Nb$_{6}$GePt (Pm-3, No. 200)
functional: LAK
formation energy: -0.38 eV per atom

thallium cobalt trichloride (P6$_{3}$/mmc, No. 194), (10-10) plane strained biaxially by -0.8%
functional: TM
density of states within about 0.2 eV of the Fermi level: 0.385 states/eV per atom
spin polarisation near the Fermi level: -10.56 %
largest spin moment on one atom: 2.441 μB

Ba4As2HBr (R-3m), +3% biaxial strain in the (0001) plane
functional: WC
computed smallest direct gap: 1.321 eV

CoSbS$_{4}$ (C2/m, No. 12)
functional: HSEsol
computed band gap: 0.68 eV

K$_{2}$PtS$_{2}$ (Cmc2$_{1}$, No. 36), external pressure of 3 GPa
functional: DFT-PBEsol
lowest optical phonon at the zone centre (negative if imaginary): 24.14 cm⁻¹
mean electronic relative permittivity: 5.565
long-wavelength refractive index (mean over directions): 2.359

tetragonal rutile tin dioxide, applied [001]–[110] shear of +3%
functional: DFT (r2SCAN)
computed smallest direct gap: 1.725 eV
experimental value: unstrained SnO2 (P42/mnm): band gap = 3.59 eV

MgNb$_{2}$Ni$_{3}$ (P4/mmm, No. 123)
functional: HSEsol
volume: 13.4 Å³ per atom

NaCl-type cesium fluoride, +0.8% [001] uniaxial strain
functional: rSCAN
electron effective mass: 0.42 electron masses

Ti$_{3}$MoRu$_{2}$ (P4/mmm, No. 123)
functional: RPA@r2SCAN
formation energy: -0.51 eV per atom

AlB2-type zirconium diboride (P6/mmm, No. 191), applied [0001]–[1-100] shear of +3%
functional: hybrid DFT (HSE06)
lowest optical phonon at the zone centre (negative if imaginary): 444.8 cm⁻¹

Mg$_{2}$CdCuS$_{4}$ (R3m, No. 160)
functional: r2SCAN+SOC
remark: doubtful: it includes the strain energy of another functional's geometry
formation energy: -0.99 eV per atom

Co$_{2}$ZnPb (Immm, No. 71)
functional: MACE-MPA-0 (machine-learned potential)
volume: 14.4 Å³ per atom